DFT results

CrB-type TaB, Zr atom occupying a Ta lattice site (Zr_Ta), 1-in-14 replacement by v2-sregTM → D(E) averaged from about 0.4 eV below to about 0.4 eV above E_F 0.194 states/eV per atom
Cu2Sb-type MnAlGe (space group P4/nmm) by DFT (PBEsol) → average volume per atom 14.4 Å^3/atom [expt.: volume = 15.15 Å³/atom (diffraction)]
CdZn₃STe₃ (space group Pm, monoclinic), neutral antisite S on the Te sublattice (S_Te) (site 1 of 3), 32-atom supercell, referenced to the pure elements by r2SCAN meta-GGA → formation energy -0.48 eV
Ca₄Ga₂Al intermetallic (space group R-3m, rhombohedral), (10-11) facet, 8.7 Å slab by r2SCAN meta-GGA → surface energy γ 0.87 J/m^2